{"formula": "CoNb3S6", "sg": "P6322", "case": "-1.5% biaxial strain parallel to (0001)", "xc": "LDA", "density of electronic states g(E) within roughly 0.4 eV on either side of the Fermi level [states/eV per atom]": 0.491}
{"formula": "Pb3Si3C4Ge2", "sg": "P3m1", "case": "under uniaxial strain of -3% in the [1-100] direction", "xc": "LDA", "density of electronic states g(E) within roughly 0.4 eV on either side of the Fermi level [states/eV per atom]": 0.189}
{"formula": "HfW2CN2", "sg": "P3m1", "case": "at 2 GPa", "xc": "PBEsol", "density of electronic states g(E) within roughly 0.4 eV on either side of the Fermi level [states/eV per atom]": 0.447}
{"formula": "NbMoGe2Si2", "sg": "Pm", "case": "+1.5% biaxial strain parallel to (001)", "xc": "r2SCAN", "density of electronic states g(E) within roughly 0.4 eV on either side of the Fermi level [states/eV per atom]": 0.327, "E(ε) − E(0) [meV atom⁻¹]": 7.281, "mean in-plane stress (negative in compression) [GPa]": 4.983}
{"formula": "Mo2Re2S7Se", "sg": "P3m1", "xc": "optB88-vdW", "density of electronic states g(E) within roughly 0.4 eV on either side of the Fermi level [states/eV per atom]": 0.415}
{"formula": "HfZrMo2O8", "sg": "C222", "xc": "r2SCAN", "density of electronic states g(E) within roughly 0.4 eV on either side of the Fermi level [states/eV per atom]": 0.258, "spin polarization around the Fermi energy [%]": 92.21, "maximum spin magnetic moment on a single atom [μ_B]": 1.157}
{"formula": "HfZrTi2Si8", "sg": "Amm2", "case": "-1% biaxial strain parallel to (001)", "xc": "PBEsol", "density of electronic states g(E) within roughly 0.4 eV on either side of the Fermi level [states/eV per atom]": 0.260, "E(ε) − E(0) [meV atom⁻¹]": 3.227, "mean in-plane stress (negative in compression) [GPa]": -3.386}
{"formula": "K2Sr8Si3S5", "sg": "Fmm2", "xc": "RPBE", "remark": "doubtful", "density of electronic states g(E) within roughly 0.4 eV on either side of the Fermi level [states/eV per atom]": 0.474}
{"formula": "BaZrPb2S7", "sg": "Imma", "xc": "PBE", "density of electronic states g(E) within roughly 0.4 eV on either side of the Fermi level [states/eV per atom]": 0.320}
{"formula": "CoCu", "sg": "Imma", "xc": "PBEsol", "density of electronic states g(E) within roughly 0.4 eV on either side of the Fermi level [states/eV per atom]": 0.974, "spin polarization around the Fermi energy [%]": -65.27, "maximum spin magnetic moment on a single atom [μ_B]": 1.674}
{"formula": "L11 CoPt", "case": "spins antiparallel between neighbouring (0001) planes", "xc": "PBE", "density of electronic states g(E) within roughly 0.4 eV on either side of the Fermi level [states/eV per atom]": 1.436, "maximum spin magnetic moment on a single atom [μ_B]": 1.782, "expt.": "CoPt (P4/mmm): ordered moment 1.7 μB (for Co, on a powder)"}
{"formula": "NbTa2C3", "sg": "P-3m1", "xc": "PBEsol", "density of electronic states g(E) within roughly 0.4 eV on either side of the Fermi level [states/eV per atom]": 0.328}
{"formula": "Sb", "sg": "Pm-3m", "xc": "PBE+SOC", "density of electronic states g(E) within roughly 0.4 eV on either side of the Fermi level [states/eV per atom]": 0.587}
{"formula": "HfCd2", "sg": "P63/mmc", "xc": "PBEsol", "density of electronic states g(E) within roughly 0.4 eV on either side of the Fermi level [states/eV per atom]": 0.957}
{"formula": "Mn5Si3", "sg": "P63/mcm", "case": "under uniaxial strain of +2% in the [11-20] direction", "xc": "LDA", "density of electronic states g(E) within roughly 0.4 eV on either side of the Fermi level [states/eV per atom]": 1.120, "E(ε) − E(0) [meV atom⁻¹]": 5.220, "σ (uniaxial, tension positive) [GPa]": 8.002}
{"formula": "Ga3N2P", "sg": "P3m1", "case": "-3% biaxial strain parallel to (0001)", "xc": "r2SCAN", "density of electronic states g(E) within roughly 0.4 eV on either side of the Fermi level [states/eV per atom]": 0.071}
{"formula": "Ge11C", "sg": "P3m1", "case": "+1.6% biaxial (0001) strain at constant perpendicular cell length", "xc": "SCAN", "density of electronic states g(E) within roughly 0.4 eV on either side of the Fermi level [states/eV per atom]": 0.081}
{"formula": "InLiO", "sg": "P4/mmm", "xc": "PBEsol", "density of electronic states g(E) within roughly 0.4 eV on either side of the Fermi level [states/eV per atom]": 0.164, "max. Γ phonon freq. (computed cell) [cm⁻¹]": 423.8}
{"formula": "W3MoGe3Si5", "sg": "P4mm", "case": "+2.4% biaxial strain parallel to (001)", "xc": "PBEsol", "density of electronic states g(E) within roughly 0.4 eV on either side of the Fermi level [states/eV per atom]": 0.157, "E(ε) − E(0) [meV atom⁻¹]": 22.24, "mean in-plane stress (negative in compression) [GPa]": 10.41}
{"formula": "TaW3S6Te2", "sg": "P3m1", "case": "under uniaxial strain of -0.75% in the [1-100] direction", "xc": "r2SCAN", "density of electronic states g(E) within roughly 0.4 eV on either side of the Fermi level [states/eV per atom]": 0.213}
{"formula": "La5Sn3", "sg": "P63/mcm", "xc": "PW91", "density of electronic states g(E) within roughly 0.4 eV on either side of the Fermi level [states/eV per atom]": 1.117}
{"formula": "VSbO2Se2", "sg": "Cmmm", "xc": "PBEsol", "remark": "doubtful: the average over energy may be far from the value at the Fermi level itself, and can even change the other way", "density of electronic states g(E) within roughly 0.4 eV on either side of the Fermi level [states/eV per atom]": 0.560}
{"formula": "Ge4S5Se3", "sg": "P1", "case": "at a pressure of 4 GPa", "xc": "PBE+D3(BJ)", "remark": "doubtful", "density of electronic states g(E) within roughly 0.4 eV on either side of the Fermi level [states/eV per atom]": 0.181}
{"formula": "NbWTa2Ge8", "sg": "Pmmm", "xc": "MS2", "density of electronic states g(E) within roughly 0.4 eV on either side of the Fermi level [states/eV per atom]": 0.278}